DFT results

1. CdF2 in #139, biaxially strained by -1.2% in the (001) plane: HSE06@PBE computed widest gap near the Fermi level 5.197 eV, computed gap between filled and empty levels 5.197 eV; vs measured: unstrained CdF2 (cubic fluorite, Fm-3m): band gap = 8.0 eV
2. SnGeSb2Te5 in Cm, (010) surface, 12.4 Å film: r²SCAN computed band gap 0.66 eV
3. sphalerite (ZnS), (110)-oriented surface, 3.8 Å slab: WC electron affinity 3.29 eV; vs measured: electron affinity = 3.8 eV ((110) face, photoemission ionisation energy minus band gap)
4. t-HfO2, (100)-oriented surface, 10.7 Å slab: r²SCAN (remark: doubtful: it includes the strain energy of another functional's geometry) surface energy 1.35 J/m2